Nb2MoO6 (space group P-31m, trigonal), P-31m ordered phase, 67% dissimilar pairs | r2SCAN-L | DOS within ~0.4 eV of EF 0.725 states/eV per atom
Y4AuAsSe2 (space group P2/m, monoclinic), uniaxial strain ∥ [010]: +0.8% | r2SCAN | distance from gold to the furthest atom in its first coordination sphere 2.900 angstrom | average transverse strain -0.262 %
PbHgS2 (space group P4/mmm, tetragonal), fixed PbCdS2 cell | HSE06 | theoretical band-gap energy 0.00 eV
MgZr3Ir2NiGa2 (space group Amm2, orthorhombic) | HSE06 | DOS within ~0.2 eV of EF 0.464 states/eV per atom
FeIr4In3 (space group P4/mmm), +2.4% biaxial strain in the (001) plane, other dimensions held | HSE06 | DOS within ~0.2 eV of EF 0.282 states/eV per atom | degree of spin polarisation around EF -21.38 % | maximum spin magnetic moment on a single atom 3.800 μ_B
Pd2Pb (space group P63/mmc, hexagonal), (0001) in-plane biaxial strain of -1% | r2SCAN | out-of-plane strain normal to (0001) 0.841 %
RbK2Ag3C6 (space group C2/m, monoclinic) | r2SCAN | CBM effective mass 0.59 m_e
Ta2VFe3 (space group R-3m, rhombohedral) | LDA (remark: doubtful) | lowest Γ-point phonon frequency excluding acoustic modes (imaginary reported as negative) 113.3 cm⁻¹
CsRbNbCl4Br2 (space group I-4m2, tetragonal), uniaxial strain ∥ [001]: +3% | PBEsol | DOS within ~0.2 eV of EF 1.127 states/eV per atom | strain energy per atom 1.013 meV per atom | axial stress under uniaxial loading (tensile positive) 0.406 GPa
Cu2NiSn3 (space group Cmmm, orthorhombic) | PET-OMat-S (machine-learned potential) | bulk modulus B 91 GPa
CrOCl (chromium(III) oxide chloride), 2D form, -1% in-plane uniaxial strain perpendicular to the shortest lattice vector | PBEsol+U | total magnetic moment per atom 1.00 μ_B/atom
CuNiO2 (space group Pmmm, orthorhombic), uniaxial strain ∥ [010]: -0.5% | PBEsol | DOS within ~0.4 eV of EF 0.556 states/eV per atom | strain energy per atom 0.151 meV per atom | axial stress under uniaxial loading (tensile positive) -0.901 GPa
chalcopyrite cadmium silicon diphosphide, uniaxial strain ∥ [110]: -1.6% | WC | mh* (harmonic average over directions) 0.277 m_e [measured: unstrained CdSiP2 (chalcopyrite, I-42d): hole mass 0.7 m_e]
Cr7Sn (space group Pm-3, cubic), fixed Cr7Ge cell | AM05 | theoretical band-gap energy 0.00 eV
HfSnPt2Se8 (space group P2/m), +0.75% biaxial strain in the (001) plane | r2SCAN+rVV10 | average volume per atom 24.0 A^3/atom
ZrGeSi4N8 (space group I-4, tetragonal) | LDA (remark: doubtful: it includes the strain energy of another functional's geometry) | ΔHf -1.19 eV/atom
CrRuCo4Al2 (space group R-3m, rhombohedral) | SevenNet-0 (machine-learned potential) | G_VRH 48.59 GPa | VRH-averaged elastic modulus E 135.6 GPa | elastic constant C11 310.2 GPa | elastic constant C12 189.6 GPa | elastic constant C13 155.1 GPa | elastic constant C33 330.8 GPa
ScGa2AlN4 (space group I-4, tetragonal) | PBEsol (remark: without LO-TO splitting) | highest Γ-point phonon frequency 660 cm⁻¹
Tl2LiTiCl6 (space group P-3m1, trigonal) | SevenNet-0 (machine-learned potential) (remark: without LO-TO splitting) | highest Γ-point phonon frequency 306 cm⁻¹
C17H15NO4 (space group P1) | r2SCAN+D3(BJ)-ATM (remark: doubtful) | mh* (harmonic average over directions) 5.970 m_e
Hf4Ta4MnRu7 (space group P-43m) | PBEsol | a 6.318 angstrom | density ρ 14.48 g/cm3 | ⟨dNN⟩ 2.721 angstrom
Hf7Co6 (space group R-3m, rhombohedral) | HSE06 | ΔHf 0.03 eV/atom
La2CuO4 (space group Cmce), +2% biaxial strain in the (001) plane, other dimensions held | PBEsol | DOS within ~0.4 eV of EF 0.157 states/eV per atom | strain energy per atom 10.06 meV per atom | mean biaxial stress (tension positive) 6.078 GPa
Hg2C (space group Fm-3m) | WC | ΔHf 1.51 eV/atom
TiSn3S4Te4 (space group C2), -1.5% biaxial strain in the (100) plane | PBEsol | average volume per atom 26.4 A^3/atom
HfZr2Ag (space group P4/mmm, tetragonal) | r2SCAN | a 3.186 angstrom | cell parameter along the c axis 8.420 angstrom | density ρ 9.110 g/cm3 | ⟨dNN⟩ 3.060 angstrom | shortest Ag–neighbor distance in the first coordination shell 3.035 angstrom | distance from silver to the furthest atom in its first coordination sphere 3.186 angstrom
Ca6MoWO12 (space group R-3), +1% uniaxial strain along [11-20] | PBEsol (remark: doubtful) | mh* (harmonic average over directions) 3.250 m_e
C4HClN2S2 (space group P21/c, monoclinic), under 1 GPa | HSE06+D3(BJ) | average volume per atom 15.0 A^3/atom [measured: C4HClN2S2 (P21/c) at ambient pressure: volume 16.40 Å³/atom (100 K, diffraction)]
Fe4ZnGaN2 (space group P-6m2) | PBEsol (remark: doubtful: it relaxed to a cell whose proportions differ from the given one's by over 8%) | bulk modulus B 190 GPa
TaTe2 (tantalum(IV) telluride) (space group R3m, rhombohedral), under 6 GPa | vdW-DF-C09 | average volume per atom 24.1 A^3/atom [measured: TaTe2 (C2/m) at ambient pressure: volume 26.32 Å³/atom (diffraction)]
W3Ga (space group Pm-3n, cubic) | r2SCAN | density ρ 16.79 g/cm3 | ⟨dNN⟩ 2.559 angstrom | a 4.972 angstrom | W-site bond length averaged over the 14 nearest neighbours 2.889 angstrom
sulvanite-type copper tantalum sulfide (space group P-43m, cubic) | PET-MAD-S 1.6 (machine-learned potential) | average volume per atom 20.8 A^3/atom